* CdIn₂Se₄ in I4̄2m, (001) slab: r2SCAN+rVV10 ionization energy 5.44 eV
* Ca₃CuAg in Pmc2₁: r2SCAN+rVV10 incompressibility 36 GPa
* CdZn₃O₄ in P3m1: HISS calculated electronic band gap at the HISS level 2.51 eV, calculated excess of the smallest direct bandgap over the fundamental bandgap at the HISS level 0.00 eV; vs experiment: CdZn3O4 (alloy, P63mc): band gap 2.46 eV (film, near-band-edge luminescence)
* HgCdOSe in Pca2₁: r2SCAN meta-GGA crystal density 7.89 g/cm3, energy relative to competing phases 127 meV per atom, atomisation energy per atom 2.36 eV atom⁻¹
* Mg2ZnO3 in P-3m1, interstitial Na: r2SCAN, against HSE06's band edges donor level below the CBM 1.16 eV, depth ΔE of the deepest defect level from the closer of E_c and E_v 1.16 eV
* ZnAl₂GeN₄ in I4̄2m: r2SCAN meta-GGA E_b (hydrogenic donor) 53.7 meV, orbit radius of a donor electron in the hydrogenic model 15.1 angstrom, total (electronic + ionic) dielectric constant ε_0 for screening of a point charge 8.8
* InAsTe₃ in P2₁/m, (001) slab: the study of adsorption in HSE06 (starting from r2SCAN's structures) (remark: at this coverage) HSE06 ΔE_ads(H) 0.77 eV
* MnFeTi₂O₆ in P1: r2SCAN meta-GGA maximum local magnetic moment 4.02 Bohr magnetons, saturation magnetic polarisation J_s 0.00 T, ferromagnetic stabilization energy relative to the lowest competing magnetic order -21 meV per magnetic atom
* ScInTe₃ in Cmc2₁: r2SCAN+rVV10 ΔE_f -0.91 eV atom⁻¹
* YNi₃Sn₂ in P6̄2m: r2SCAN meta-GGA crystal density 8.05 g/cm3, energy relative to competing phases 8 meV per atom, atomisation energy per atom 4.51 eV atom⁻¹, D(E_F) 0.61 per eV per atom
* YHf₃N₄ in R3̄m: r2SCAN meta-GGA incompressibility 251 GPa
* CdMoTeO₆ in P4̄2₁m: r2SCAN+rVV10 magnetization M 0.00 μB/atom
* PrAsO3 in P21/m, (110) surface: r2SCAN meta-GGA surface energy 0.62 J m⁻²
* Mg₆CdIn in P6̄m2, (0001) slab: r2SCAN meta-GGA (remark: on the Mg3In side of (0001), next to In and Mg) E_a(H₂(g) dissociative adsorption, r2SCAN) 1.046 eV, r²SCAN co-adsorption energy of adjacent H₂ fragments 0.20 eV, transition-state energy E_TS for dissociative adsorption of H₂ (r²SCAN) 1.05 eV
* ZrMoN in P4/nmm, (001) surface: RPBE ΔE_CO* (RPBE) -0.523 eV
* AgCuZnSnTe₄ in I4̄, start: HSE06: G0W0 from HSE06 with spin-orbit coupling G₀W₀ margin of the topological class 0.29 eV, E_inv (G0W0, negative for inverted bands) 0.29 eV
* Pr₂AuP₃ in Pnma: r2SCAN meta-GGA ΔE_f -1.20 eV atom⁻¹
* CrTe₅ in P2/m: r2SCAN+rVV10 energy barrier for interlayer sliding 6.62 meV/Å², barrier height for layer gliding (at the higher-barrier gap where there are two) 6.62 meV/Å²
* L10 TiGa: r2SCAN+rVV10 crystal density 6.38 g/cm3, energy relative to competing phases -21 meV per atom, atomisation energy per atom 4.52 eV atom⁻¹, D(E_F) 0.60 per eV per atom
* Pu₂Sn in P6₃/mmc: r2SCAN meta-GGA maximum local magnetic moment 5.58 Bohr magnetons, saturation magnetic polarisation J_s 1.68 T, magnitude of the spin polarisation of the Fermi-level density of states 99 %, ferromagnetic stabilization energy relative to the lowest competing magnetic order 62 meV per magnetic atom
* SrEr₂Se₄ in P2/m: HSE06 hybrid DFT (remark: 4f levels left out) calculated band gap 1.99 eV
* CuSn₈Ge₁₅O₄₈ in P1: r2SCAN meta-GGA crystal density 4.98 g/cm3, energy relative to competing phases 112 meV per atom, atomisation energy per atom 4.79 eV atom⁻¹
* Sc6ZnTe2 in P-62m, (10-10) surface, slab: large: BEEF-vdW, on RPBE's structures E_ads(H) from BEEF-vdW -1.16 eV, E_ads(S) from BEEF-vdW -3.86 eV, BEEF-vdW adsorption energy difference (H minus S) 2.70 eV
* BaNbO₂N in P4/mmm: HSE06 hybrid DFT calculated E_g^dir 1.04 eV, calculated SOC-corrected band gap 1.01 eV; vs experiment: BaNbO2N (alloy, Pm-3m): band gap 1.8 eV (optical absorption edge)